| formula | space group | case | theory | remark | result | experimental value |
|---|---|---|---|---|---|---|
| WNbO5 | I4mm | - | r2SCAN meta-GGA | - | density of states within about 0.2 eV of the Fermi level 0.264 states/eV per atom | - |
| La2RuAlO6 | R-3 | - | DFT (PBEsol) | - | density of states within about 0.2 eV of the Fermi level 0.448 states/eV per atom; spin polarisation near the Fermi level -86.98 %; largest spin moment on one atom 0.545 μB | - |
| NiPtFeMn | Cmmm | under 3 GPa | DFT-LDA | doubtful | density of states within about 0.2 eV of the Fermi level 1.305 states/eV per atom | - |
| Al2Ta5C3 | R-3m | lattice fixed to that of Hf5Al2C3 | DFT (PBE) | - | density of states within about 0.2 eV of the Fermi level 0.400 states/eV per atom | - |
| Al3Ag | P-6m2 | - | DFT (PBE) | - | density of states within about 0.2 eV of the Fermi level 0.322 states/eV per atom; mean Fermi velocity 10.68 10⁵ m/s; Drude plasma energy (mean over directions) 8.795 eV; Drude plasma energy (in the basal plane) 8.725 eV; Drude plasma energy (along c) 8.934 eV; resistivity times mean free path, ρλ (mean over directions) 8.108 10⁻¹⁶ Ω m² | - |
| La2AgCuSi2 | P-6m2 | - | DFT (PBEsol) | - | density of states within about 0.2 eV of the Fermi level 0.649 states/eV per atom | - |
| Sr2RuSnO6 | I4/m | - | revPBE | - | density of states within about 0.2 eV of the Fermi level 0.487 states/eV per atom; spin polarisation near the Fermi level -99.96 %; largest spin moment on one atom 1.248 μB | - |
| Ga2PSb | P4/mmm | lattice fixed to that of In2PSb | DFT (PBEsol) | - | density of states within about 0.2 eV of the Fermi level 0.669 states/eV per atom; mean Fermi velocity 7.155 10⁵ m/s | - |
| MnLaSi2 | Cmcm | -2% isotropic strain within the (100) plane | SCAN | - | density of states within about 0.2 eV of the Fermi level 0.287 states/eV per atom; spin polarisation near the Fermi level -16.01 %; largest spin moment on one atom 2.171 μB | unstrained MnLaSi2 (Cmcm): ordered moment 2.07 μB (for Mn, 2 K, neutron powder diffraction) |
| NbSnS2Se2 | P3m1 | - | TPSS | - | density of states within about 0.2 eV of the Fermi level 0.520 states/eV per atom | - |
| Sc5Lu3Te | P-62m | - | revPBE | - | density of states within about 0.2 eV of the Fermi level 1.125 states/eV per atom | - |
| Au6PdPt | P4/mmm | +2.4% isotropic strain within the (001) plane | DFT (PBE) | - | density of states within about 0.2 eV of the Fermi level 0.395 states/eV per atom; mean in-plane stress, positive in tension 0.973 GPa | - |
| WMnB2 | Amm2 | - | r2SCAN+rVV10 | - | density of states within about 0.2 eV of the Fermi level 0.323 states/eV per atom; mean Fermi velocity 4.473 10⁵ m/s; spin polarisation near the Fermi level -4.68 %; largest spin moment on one atom 2.547 μB | - |
| MoV2TaO6 | R3 | - | DFT (PBE) | - | density of states within about 0.2 eV of the Fermi level 0.443 states/eV per atom; spin polarisation near the Fermi level 75.74 %; largest spin moment on one atom 1.183 μB | - |
| NiLa2SiTe6 | P4/mmm | - | DFT (PBEsol) | - | density of states within about 0.2 eV of the Fermi level 0.550 states/eV per atom | - |
| SnAg2Li | Fm-3m | lattice fixed to that of LiPd2Sn | r2SCAN+rVV10 | - | density of states within about 0.2 eV of the Fermi level 0.195 states/eV per atom; mean Fermi velocity 13.73 10⁵ m/s | - |